First-principles data

Compound; Space group; Case; Theory; Remark; Result; experiment
Sr2HfNbO6; P4/mmm; -; r2SCAN meta-GGA; doubtful: it includes the strain energy of another functional's geometry; formation energy -3.3 eV per atom; -
wurtzite GaP; -; +0.5% [1-100] uniaxial strain; TASK; -; computed band gap 2.3 eV; GaP (P63mc): band gap 2.19 eV (nanostructure, film, 10 K, photoluminescence excitation)